First-principles data

* CuSbPCl (P3m1), sheet, 3 layers: PBE+D3(BJ) cleavage energy 0.86 J/m2
* orthorhombic ferric niobate (Cmmm): SevenNet-0 (machine-learned potential) (remark: not the ground state) volume 11.6 Å³/atom [expt.: FeNbO4 (P2/c): volume = 10.82 Å³/atom (diffraction)]
* Nb2W2SSe7 (Pm): r²SCAN+D3(BJ) lattice constant a 5.820 Å, lattice constant b 3.358 Å, lattice constant c 12.87 Å, density 7.518 g/cm³, mean distance to the nearest neighbour 2.528 Å, β of the conventional cell 90.12 °
* hexagonal YNiAl (P6̄2m), neutral Al_{Ni} defect (9-fold site), 27-atom supercell: DFT-LDA density of states within about 0.4 eV of the Fermi level 0.684 states/eV per atom
* trigonal ordered In₀.₅Ga₀.₅S (P3̄m1): PBE+D3(BJ) computed widest gap near the Fermi level 1.004 eV, computed gap between filled and empty levels 1.004 eV
* monoclinic Al₂Ga₄As₃I₃ (Cm): rVV10 density of states within about 0.4 eV of the Fermi level 0.181 states/eV per atom
* CuPt-ordered GaP₀.₅As₀.₅ (112̄0) surface (R3m), 5.9 Å slab: PBEsol+D3(BJ) (remark: doubtful: it includes the strain energy of another functional's geometry) surface energy 1.11 J/m2
* cubic ordered Al₀.₂₅Ga₀.₇₅N (P4̄3m): DFT (PBE) volume 11.5 Å³/atom